crystal & theory & theoretical largest Eg near the Fermi energy [eV] & theoretical gap between the highest occupied and lowest unoccupied levels [eV] & experiment \\
\hline
alpha-cristobalite GeO₂ & TPSS & 3.720 & 3.720 & GeO2 (rutile, P42/mnm): band gap 4.68 eV (10 K, optical absorption) \\